Simulation summary

We ran HSE06 hybrid DFT on a (010) surface slab of TiRh2 (approximately 12 Å thick, with Mn on the outermost Ti sites) and found that its work function Φ is 4.81 eV.
We ran GGA-PBEsol on ordered BaSe0.6S0.2Te0.2 (space group Cm, #8) and found that its enthalpy of mixing ΔH_mix from the I4/m end members Ba5Se4Te and Ba5S4Te is 2.553 meV per atom.
We ran r2SCAN+SOC on Cu2PSe4(101) surface (space group I-42m, #121) (4.8 Å thick layer) and found that its work function Φ is 5.57 eV.
We ran r2SCAN+rVV10 on a Cd-on-Al substitution (Cd_{Al}) (site 5 of 5) in CoNiCu3Al5 (space group P4mm, #99) (1 out of 20) (remark: doubtful: it includes the strain energy of another functional's geometry) and found that its substitution energy is 1.18 eV.
We ran OFR2 on a Sn-on-Pb substitution (Sn_{Pb}) in Pb2TiNbO6 (space group P4/mmm, #123) (1 out of 8) (remark: doubtful: it includes the strain energy of another functional's geometry) and found that its substitution energy is 0.55 eV.
We ran PBEsol+D3(BJ) on a neutral Ga vacancy defect (Vac_{Ga}) (site 1 of 5) in In2Ga5P6As (space group P1, #1) (42-atom supercell, elemental reference states) (remark: doubtful: it includes the strain energy of another functional's geometry) and found that its ΔEf is 4.26 eV.
We ran HSE06 hybrid DFT on Hf3SiC (space group Cmcm) and found that its computed Eg is 0.00 eV.
We ran PBEsol+D3(BJ) on Ge2TeS2 (space group Cc, #9) and found that its computed largest Eg near the Fermi energy is 1.440 eV and its computed occupied-unoccupied gap is 1.440 eV.
When a Ga-on-Al substitution (Ga_{Al}) (site 4 of 5) in Pt3NiAl5 (space group P3m1, #156) (1 out of 20) is calculated with r2SCAN meta-GGA, the DOS near EF (about ±0.4 eV) is 0.505 states/eV per atom.
We ran HSEsol on V2WCr3(100) surface (space group Cmmm, #65) (6.2 Å thick layer) (remark: doubtful: it includes the strain energy of another functional's geometry) and found that its specific surface energy is 3.87 J/m^2.
When ordered Si0.5Sn0.5(10-10) surface (space group P-3m1, #164) (11.0-Å-thick slab passivated with hydrogen) is calculated with HSE06 hybrid DFT, the computed Eg^dir is 1.426 eV and the surface energy γ relative to the bulk crystal and gas-phase H2 is 0.236 J/m^2.
When IrNiCu4 (space group P4/mmm, #123) is calculated with GGA-PBEsol, the average volume per atom is 11.7 Å³ per atom.
We ran PET-MAD-S 1.6 (machine-learned potential) on a neutral Pt-on-Ru antisite (next to 5 Pt and 7 Ru) in Ru5Pt3 (space group Cmm2) (32-atom cell, Ru-rich) and found that its ΔEf is -0.24 eV.
We ran SCAN+rVV10 on Sr2Mn2O5 (space group Pbam, #55) (remark: not the ground state) and found that its maximum site-projected spin moment is 3.595 Bohr magnetons. When it is measured, the ordered moment is 3.44 μB (for Mn, at 20 K, by neutron diffraction, on a powder).
When PtAu(001) surface (space group P4/nmm, #129) (8.1 Å thick layer) is calculated with WC (remark: doubtful: it includes the strain energy of another functional's geometry), the specific surface energy is 1.57 J/m^2.
We ran HSE06 hybrid DFT on Au substituting for Cu in MgCu4In (space group F-43m) (1 in 16) and found that its substitution energy is -0.40 eV.
We ran GGA-PBEsol on ZrCoNiZn (space group F-43m, #216) and found that its formation energy per atom is -0.33 eV per atom.
We ran r2SCAN meta-GGA on Cr2Pt6B(111) surface (space group Fm-3m, #225) (13.8 Å thick layer) and found that its DOS near EF (about ±0.2 eV) is 0.901 states/eV per atom, its near-EF spin polarization is 45.96 % and its maximum site-projected spin moment is 3.755 Bohr magnetons.
We ran LAK on Mg2AgGaS4 (space group I-42m, #121) (remark: doubtful: it includes the strain energy of another functional's geometry) and found that its formation energy per atom is -1.23 eV per atom.
When TiSn2S2SeTe3 (space group P1, #1) is calculated with rev-vdW-DF2, the DOS near EF (about ±0.4 eV) is 0.480 states/eV per atom and the enthalpy of mixing ΔH_mix from the R3 end members Ti3S2SeTe3 and Sn3S2SeTe3 is 12.71 meV per atom.
We ran r2SCAN meta-GGA on I substituting for Se in a sheet of Bi2S2Se (1 in 7) and found that its computed largest Eg near the Fermi energy is 1.374 eV and its computed occupied-unoccupied gap is 0.000 eV.
We ran vdW-DF-cx on YAgIn5 (space group P4/mmm, #123) and found that its DOS near EF (about ±0.4 eV) is 0.423 states/eV per atom.
When Ta5Mo(100) surface (space group C2/m, #12) (4.9 Å thick layer) is calculated with GGA-PBEsol, the computed Eg is 0.00 eV.
We ran BLYP on Pt4NiGa (space group Cmmm, #65) and found that its computed Eg is 0.00 eV.
We ran HSEsol on the (100) surface of LiSrBi (space group Pnma) (4.0 Å film) (remark: doubtful: it includes the strain energy of another functional's geometry) and found that its specific surface energy is 0.57 J/m^2.
When Ni3CuSn3 (space group Cm, #8) is calculated with r2SCAN meta-GGA, the average volume per atom is 16.3 Å³ per atom.
We ran r2SCAN meta-GGA on a Cl-on-S substitution (Cl_{S}) (next to 2 Hf and 1 Zr) in a sheet of HfZrTiS6 (Cl doping level: 3.33%) and found that its E_vac − E_CBM is 5.43 eV.
When Ag6Cu(11-20) surface (space group R-3, #148) (11.2 Å thick layer) is calculated with r2SCAN+rVV10, the work function Φ is 4.24 eV.
When Nb2Te3(010) surface (space group P2_1/m, #11) (7.2 Å thick layer) is calculated with r2SCAN+SOC, the DOS near EF (about ±0.2 eV) is 0.575 states/eV per atom.
We ran PBEsol+SOC on the (100) surface of Co2WSi2 (space group I4/mmm) (3.5 Å film) and found that its net magnetic moment μ is 0.39 μ_B/atom.
We ran PBEsol+D3 on Mg3HgTeSe3 (space group R3m) and found that its average volume per atom is 27.5 Å³ per atom.
When ZrSnTe4 (space group Imma) is calculated with DFT-LDA, the DOS near EF (about ±0.4 eV) is 0.547 states/eV per atom.